Ga2Pd2ScBa [P-3m1] | SCAN+rVV10 | ΔHf: -0.9 eV atom⁻¹
PdRu3Y4 [P4/mmm] | LDA | atomic volume: 19 Å³/atom
Li3H3P2 [Pm] | PBEsol | hole effective mass (harmonic mean over directions): 0.598 m₀
CdBe4S2Se3 [Imm2] | HSE06 | atomic volume: 18 Å³/atom
AgYOSe [P4/nmm], on the lattice of LaAgOSe | WC | computed direct band gap: 0.713 eV
ordered Ba0.75Ca0.25 [Cmmm] | LDA | ΔHf: 0.0 eV atom⁻¹
GaCuPdCa [R3m] | r²SCAN | atomic volume: 20 Å³/atom
AlBiO2S [P4mm] | PBEsol | atomic volume: 15 Å³/atom
Na2Cu2ZrSe4 [C2/m], on the lattice of Na2Cu2ZrS4 | r²SCAN | average nearest-neighbor distance: 2.509 angstrom | Se-site bond distance averaged over the first neighbor shell: 2.624 angstrom
GeGaAsTe [P3m1] | RPA@r2SCAN | ΔHf: -0.2 eV atom⁻¹
ScNi5 [F-43m] | HISS | min. optical phonon freq. at Γ (imag. as negative): 125.0 1/cm
nickel monoaluminide [P6/mmm] | EAM (force field) | atomic volume: 16 Å³/atom [expt.: NiAl (Pm-3m): volume = 11.96 Å³/atom (diffraction)]
ordered PbS0.25Se0.5Te0.25 [R3m], at 4 GPa | HSE06 | atomic volume: 28 Å³/atom
NaLi2BiI6 [R3], -1.5% biaxial strain in the (0001) plane | PBEsol | min. optical phonon freq. at Γ (imag. as negative): 37.06 1/cm | mean high-frequency relative permittivity: 5.294 | long-wavelength refractive index n∞ averaged over polarisation directions: 2.301 | linear birefringence (e-ray index minus o-ray index): -0.048
monoclinic wolframite-type CuWO4 [P2/c], +2% biaxial strain in the (010) plane | PET-OMat-S (machine-learned potential) (remark: not the ground state) | ΔE vs. the undeformed cell: 5.000 meV per atom | average in-plane stress (tensile positive): 3.423 GPa
ordered Mg0.75Zn0.25O [R-3m], +1.6% uniaxial strain along [1-100], other dimensions held | HSE06 | computed direct band gap: 5.079 eV